DFT results

We ran SevenNet-0 (machine-learned potential) on Ni5HfAs (P4/mmm, No. 123) and found that its volume is 13.2 Å³/atom.

We ran GGA-PBEsol on monoclinic dicopper tin trisulfide and found that its volume is 19.6 Å³/atom. In the lab, it shows a volume of 20.11 Å³/atom (diffraction).

When GaSc4YN6 (P2/m, No. 10) (uniaxial [100] strain of +1.5%) is calculated with r²SCAN, the volume is 11.8 Å³/atom.

We ran PET-OMat-S (machine-learned potential) on Y4AsSb2Se (P2/m, No. 10) and found that its volume is 27.1 Å³/atom.

When WAs2 (Cmc21) (-1% uniaxial strain along [001]) is calculated with PET-MAD-S 1.6 (machine-learned potential), the volume is 17.1 Å³/atom.

When Sc4InSnC2 (P-6m2) is calculated with PET-OMAD-S (machine-learned potential), the volume is 17.9 Å³/atom.

We ran MACE-MPA-0+D3(BJ) (machine-learned potential) on Ga7AlS8 (P3m1) and found that its volume is 22.2 Å³/atom.

We ran HSEsol+SOC on Al3AgIn4 (P4/mmm, No. 123) and found that its volume is 20.5 Å³/atom.